DFT results

Task: estimate the r2SCAN linear response, Monte Carlo result for tetragonal V<sub>3</sub>O<sub>4</sub> in I4<sub>1</sub>md, tetragonal (transition: Néel).
Answer: linear-response Néel temperature T<sub>N</sub> 450 K

Task: estimate the r2SCAN linear response, Monte Carlo result for cubic CsFeO<sub>2</sub> in Fd-3m, cubic.
Answer: linear-response Néel temperature T<sub>N</sub> 1187 K

Q: What does r2SCAN linear response, Monte Carlo give for tetragonal BaLuCuFeO<sub>5</sub> in P4mm, tetragonal?
A: The linear-response Néel temperature T<sub>N</sub> is 434 K.

Q: What does r2SCAN linear response, Monte Carlo give for tetragonal BaCrO<sub>3</sub> in I4/mcm, tetragonal?
A: The linear-response Néel temperature T<sub>N</sub> is 210 K.

In the lab, MnS (F-43m) shows a Néel temperature of 100 K.
Q: What does r2SCAN linear response, Monte Carlo give for beta-MnS in F-43m?
A: The linear-response Néel temperature T<sub>N</sub> is 146 K.

When KCoF3 (Pm-3m) is measured, the Néel temperature is 125 K.
Task: estimate the r2SCAN linear response, Monte Carlo result for perovskite potassium trifluorocobaltate(II) in Pm-3m, cubic (transition: Néel).
Answer: linear-response Néel temperature T<sub>N</sub> 213 K

Task: estimate the r2SCAN linear response, Monte Carlo result for cubic KNiH<sub>3</sub> in Pm-3m, cubic.
Answer: linear-response Néel temperature T<sub>N</sub> 724 K

Q: What does r2SCAN linear response, Monte Carlo give for orthorhombic LiCu<sub>3</sub>O<sub>4</sub> in Cmmm, orthorhombic?
A: The linear-response Néel temperature T<sub>N</sub> is 278 K.

Task: estimate the r2SCAN linear response, Monte Carlo result for cubic perovskite TlNiF<sub>3</sub> in Pm-3m, cubic.
Answer: linear-response Néel temperature T<sub>N</sub> 246 K

Task: estimate the r2SCAN linear response, Monte Carlo result for monoclinic Ba<sub>2</sub>Co<sub>2</sub>O<sub>5</sub> in C2/c, monoclinic (transition: Néel).
Answer: linear-response Néel temperature T<sub>N</sub> 479 K

Experimentally, La2Cu2O5 (Pbam) has a Néel temperature of 120 K (by NMR and muon spin relaxation).
Task: estimate the r2SCAN linear response, Monte Carlo result for monoclinic La<sub>2</sub>Cu<sub>2</sub>O<sub>5</sub> in C2/c, monoclinic.
Answer: linear-response Néel temperature T<sub>N</sub> 280 K

Task: estimate the r2SCAN linear response, Monte Carlo result for tetragonal Rb<sub>2</sub>NiCoCl<sub>6</sub> in P4/mmm, tetragonal.
Answer: linear-response Néel temperature T<sub>N</sub> 357 K

Q: What does r2SCAN linear response, Monte Carlo give for orthorhombic Sr<sub>2</sub>HfReO<sub>6</sub> in Pmc2<sub>1</sub>, orthorhombic (transition: Néel)?
A: The linear-response Néel temperature T<sub>N</sub> is 739 K.

When BaFe2O4 (Cmc21) is measured, the Néel temperature is 900 K.
Task: estimate the r2SCAN linear response, Monte Carlo result for orthorhombic barium monoferrite (BaFe<sub>2</sub>O<sub>4</sub>) in Cmc2<sub>1</sub>, orthorhombic.
Answer: linear-response Néel temperature T<sub>N</sub> 909 K

Q: What does r2SCAN linear response, Monte Carlo give for tetragonal CaCrP in P4/nmm, tetragonal?
A: The linear-response Néel temperature T<sub>N</sub> is 759 K.

Experiment gives La2CuO4 (Cmce) a Néel temperature of 300 K (approximate value).
Q: What does r2SCAN linear response, Monte Carlo give for La2CuO4 in Cmce (transition: Néel)?
A: The linear-response Néel temperature T<sub>N</sub> is 247 K.

Experiment gives LiMnO2 (Pmmn) a Néel temperature of 261.5 K (by neutron diffraction, on a powder).
Q: What does r2SCAN linear response, Monte Carlo give for orthorhombic lithium manganese dioxide?
A: The linear-response Néel temperature T<sub>N</sub> is 221 K.

Q: What does r2SCAN linear response, Monte Carlo give for alpha-molybdenum(III) chloride in C2/m, monoclinic?
A: The linear-response Néel temperature T<sub>N</sub> is 119 K.

Task: estimate the PBE+U linear response, Monte Carlo result for tetragonal BaMn<sub>2</sub>N<sub>2</sub> in I4/mmm, tetragonal (transition: Néel).
Answer: linear-response Néel temperature T<sub>N</sub> 899 K

In experiments on CoO (Fm-3m), the Néel temperature is 292 K (MgO type).
Q: What does PBE+U linear response, Monte Carlo give for rock-salt cobaltous oxide (transition: Néel)?
A: The linear-response Néel temperature T<sub>N</sub> is 251 K.

Q: What does r2SCAN+U linear response, Monte Carlo give for RbFeTe2 in F222 (transition: Néel)?
A: The linear-response Néel temperature T<sub>N</sub> is 394 K.

Task: estimate the r2SCAN linear response, Monte Carlo result for monoclinic Ba<sub>2</sub>Ru<sub>2</sub>O<sub>7</sub> in C2, monoclinic (transition: Néel).
Answer: linear-response Néel temperature T<sub>N</sub> 337 K

Q: What does r2SCAN linear response, Monte Carlo give for rhombohedral ThTc<sub>2</sub>O<sub>6</sub> in R32, rhombohedral?
A: The linear-response Néel temperature T<sub>N</sub> is 707 K.

Q: What does r2SCAN linear response, Monte Carlo give for tetragonal Ba<sub>2</sub>HfReO<sub>6</sub> in P4/mmm, tetragonal (transition: Néel)?
A: The linear-response Néel temperature T<sub>N</sub> is 553 K.

Task: estimate the r2SCAN linear response, Monte Carlo result for monoclinic CoFeF<sub>6</sub> in P2/m, monoclinic.
Answer: linear-response Néel temperature T<sub>N</sub> 579 K

Q: What does r2SCAN linear response, Monte Carlo give for tetragonal ReSiO<sub>4</sub> in I4<sub>1</sub>md, tetragonal (transition: Néel)?
A: The linear-response Néel temperature T<sub>N</sub> is 370 K.

Q: What does r2SCAN linear response, Monte Carlo give for orthorhombic Mn<sub>3</sub>As<sub>2</sub> in Pmc2<sub>1</sub>, orthorhombic (transition: Néel)?
A: The linear-response Néel temperature T<sub>N</sub> is 784 K.

In the lab, SrCuO2 (Cmcm) shows a Néel temperature of 5 K (zigzag double-chain compound).
Q: What does r2SCAN linear response, Monte Carlo give for tetragonal SrCuO<sub>2</sub> in P4<sub>2</sub>/mmc, tetragonal?
A: The linear-response Néel temperature T<sub>N</sub> is 312 K.

Q: What does r2SCAN linear response, Monte Carlo give for tetragonal KCoO<sub>2</sub> in I-42d, tetragonal?
A: The linear-response Néel temperature T<sub>N</sub> is 532 K.

Experimentally, CsCoO2 (Cmce) has a Néel temperature of 423.7 K (by muon-spin relaxation).
Task: estimate the PBE+U linear response, Monte Carlo result for tetragonal CsCoO<sub>2</sub> in I-42d, tetragonal (transition: Néel).
Answer: linear-response Néel temperature T<sub>N</sub> 735 K

In experiments on CuFeS2 (chalcopyrite, I-42d), the Néel temperature is 853 K.
Task: estimate the r2SCAN linear response, Monte Carlo result for tetragonal copper iron disulfide (CuFeS<sub>2</sub>) in P4<sub>1</sub>2<sub>1</sub>2, tetragonal.
Answer: linear-response Néel temperature T<sub>N</sub> 720 K

Q: What does r2SCAN linear response, Monte Carlo give for monoclinic LaAc<sub>3</sub>Fe<sub>4</sub>O<sub>12</sub> in Pm, monoclinic?
A: The linear-response Néel temperature T<sub>N</sub> is 695 K.